First-principles data

Al7N5P2 in R3m; PET-OMat-S (machine-learned potential) (remark: without LO-TO splitting); highest Γ-point phonon frequency: 774 cm-1
orthorhombic EuMg$_5$Ga$_2$ in Immm; DFT (PBEsol); cell volume per atom: 22.7 Å³/atom
triclinic K$_2$H$_4$CoTe$_2$O$_{10}$ in P$\bar{1}$; LDA+U (remark: doubtful); cell volume per atom: 12.4 Å³/atom
P4SO7 in P-1; rev-vdW-DF2 (remark: doubtful); hole effective mass m$_h$* harmonically averaged over directions: 1.959 m0
triclinic Ba$_2$Sb$_3$AsP$_2$ in P1; HSE06 hybrid DFT; cell volume per atom: 30.9 Å³/atom
anorpiment (As$_2$S$_3$) in P$\bar{1}$; rev-vdW-DF2; hole effective mass m$_h$* harmonically averaged over directions: 1.253 m0; optical transition energy (median): 4.468 eV
rhombohedral Ti$_5$VAlC$_3$ in R3m; DFT (PBEsol); net magnetic moment μ: 0.02 Bohr magnetons per atom
triclinic C$_{38}$H$_{40}$Cl$_6$N$_6$O$_2$S$_2$ in P$\bar{1}$, at 0.5 GPa; rVV10 (remark: doubtful); lattice parameter a: 8.056 Å [measured: C38H40Cl6N6O2S2 (P-1): a = 8.365, b = 10.028, c = 14.09 Å (single crystal, 173 K, single-crystal X-ray diffraction, on the paper's own axes)]